At the PBE+D3 level, a free-standing 2D crystal of GaTe (gallium telluride) (bilayer, 0° twist, Te atop Ga) shows a calculated Eg (direct) of 1.177 eV.
According to GFN1-xTB (tight binding), SnGeSi6 (space group P3m1) (1 + 1 superlattice) has a volume of 23 A^3/atom.
At the SCAN level, ordered Al₀.₅Ga₀.₅B₂N₃ (space group Pm) (1/1 superlattice) shows a calculated band-gap energy of 3.4 eV.
According to PBEsol, Sc₄AlGaN₆ (scandium aluminum gallium nitride) (space group P4/nmm) (2/2 superlattice) has a mass density of 4.730 g cm⁻³, a mean distance to the closest neighbouring atom of 2.123 Å, a unit-cell parameter a of 3.113 Å, a lattice constant c of 26.13 Å, an average distance d_avg from Ga to the 6 nearest atoms of 2.189 Å and an average distance d_avg from Al to the 6 nearest atoms of 2.156 Å.
At the PBE level, ordered TaAs₀.₅P₀.₅ (space group Imm2) shows a mass density of 11.59 g cm⁻³, a mean distance to the closest neighbouring atom of 2.560 Å, a unit-cell parameter a of 3.379 Å, a b-axis lattice constant of 3.420 Å, a lattice constant c of 11.60 Å and an average distance d_avg from Ta to the 6 nearest atoms of 2.586 Å.
At the MACE-MPA-0 (machine-learned potential) level, TiNbCo₂Pt₂Al₂ (space group Pmmm) (1/1 superlattice) shows an E_f of -0.6 eV per atom.
At the rVV10 level, a free-standing 2D crystal of SnS₂ (tin disulfide) (parallel bilayer, S-on-S stacking) shows a CBM depth below vacuum of 5.4 eV.
In experiments on Ag (P63/mmc), a = 2.93, c = 4.79 Å (diffraction). In experiments on Ag (Fm-3m), the density is 10.5 g/cm³ (pure). According to PBE, hcp silver (space group P6₃/mmc) has a mass density of 10.04 g cm⁻³, a mean distance to the closest neighbouring atom of 2.918 Å, a unit-cell parameter a of 2.918 Å, a lattice constant c of 4.839 Å and an average distance d_avg from Ag to the 12 nearest atoms of 2.933 Å.
According to r2SCAN, NaAgCl₂ (sodium silver chloride) (space group P4/mmm) (1/1 superlattice) has a mass density of 3.909 g cm⁻³, a mean distance to the closest neighbouring atom of 2.773 Å, a unit-cell parameter a of 3.931 Å, a lattice constant c of 5.547 Å, an average distance d_avg from Ag to the 6 nearest atoms of 2.777 Å and an average distance d_avg from Na to the 6 nearest atoms of 2.777 Å.
At the CHGNet 0.3.0 (machine-learned potential) level, ordered Hf₀.₅Ti₀.₅Si (space group Pmc2₁) (3/3 superlattice) shows a volume of 16 A^3/atom.
According to HSE06@PBE, cristobalite-like boron phosphate has a calculated band-gap energy of 9.4 eV.
At the WC level, ZrNbCN (space group Pmm2) (4/4 superlattice) shows a DOS near EF (about ±0.4 eV) of 0.383 states/eV per atom.